Calculated properties

crystal; space group; case; functional; remark; result; experimental value
cubic CdO; Fm3̄m, #225; -; PBE+D3(BJ); -; formation energy -1.07 eV/atom; formation enthalpy = -61 kcal/mol, or -1.32 eV/atom (NaCl structure)
GeSi5N8; Pm; -2% biaxial strain in the (001) plane; DFT-PBEsol; -; "lattice constant a 7.525 Å; lattice constant b 2.880 Å; lattice constant c 7.753 Å; density 3.672 g/cm³; mean distance to the nearest neighbour 1.730 Å; shortest distance from Si to its first shell of neighbours 1.714 Å"; -
rock-salt CdTe; Fm-3m; -; DFT-PBE; -; volume 28.8 Å³/atom; CdTe (F-43m): volume = 34.01 Å³/atom (diffraction)
GeSb₂Se₄; -; freestanding sheet, uniaxially strained in-plane by -2%, normal to a shortest lattice vector; rev-vdW-DF2; -; "mean distance to the nearest neighbour 2.765 Å; height between the outermost atoms 10.60 Å; shortest distance from Sb to its first shell of neighbours 2.776 Å; longest distance from Sb to its first shell of neighbours 2.997 Å; transverse strain in the plane 0.624 %"; -
Ge4S2SeTe; Pm; -1% biaxial strain in the (001) plane; rev-vdW-DF2; doubtful; mean electron effective mass 0.27 m_e; -
hexagonal AgIn; P6̄m2, #187; +2% (112̄0) biaxial strain, out-of-plane dimension fixed; DFT-PBE; -; "density of states within about 0.2 eV of the Fermi level 0.322 states/eV per atom; mean Fermi velocity 11.18 10⁵ m/s; mean in-plane stress, positive in tension 2.187 GPa"; -
monoclinic Zn₂Ta₂O₇; C2/m, #12; -; DFT-PBE; -; mean distance from the Ta site to its 4 nearest neighbours 1.891 Å; -
orthorhombic TiWSi₄; Amm2, #38; -; DFT-PBE; -; formation energy -0.22 eV/atom; -
Pb6CdZnSe8; P2/m; +3% biaxial strain in the (001) plane, other dimensions held; PET-OMAD-S (machine-learned potential); -; "energy relative to the unstrained cell 15.01 meV/atom; mean in-plane stress, positive in tension 2.784 GPa"; -
orthorhombic Ta₃IrNi₂; Pmma, #51; -; DFT-PBE; -; "lattice constant a 13.37 Å; lattice constant b 2.838 Å; lattice constant c 4.757 Å"; -
rhombohedral SnHgSeTe; R3m, #160; -; DFT (LDA); -; volume 26.4 Å³/atom; -
Sr3HfTi2O9; Cmmm; -2% biaxial strain in the (001) plane; DFT-PBEsol; doubtful; hole mass (harmonic mean over directions) 1.164 m_e; -
tetragonal GdFe₂Ge₂; I4/mmm, #139; -; DFT-PBEsol; -; "lattice constant a 3.985 Å; lattice constant c 9.860 Å; density 8.787 g/cm³; mean distance to the nearest neighbour 2.466 Å"; a = 3.989 Å (ThCr2Si2 type, powder, X-ray diffraction)
MoCoSi; P-62m; +1.5% uniaxial strain along [11-20], other dimensions held; DFT-PBE; -; "mean distance to the nearest neighbour 2.388 Å; shortest distance from Mo to its first shell of neighbours 2.517 Å; longest distance from Mo to its first shell of neighbours 3.185 Å"; -
ZrSnSe₄; -; freestanding sheet, +1.5% equibiaxial in-plane strain; PET-OMat-S+D3(BJ) (machine-learned potential); -; lowest optical phonon at the zone centre (negative if imaginary) 19.79 cm⁻¹; -
wurtzite CdS; -; -; DFT (LDA); without LO-TO splitting; highest zone-center phonon frequency 308 cm-1; CdS (F-43m): highest zone-centre phonon = 246 cm⁻¹ (film, 4.1 nm, 100 K, in situ resonant Raman)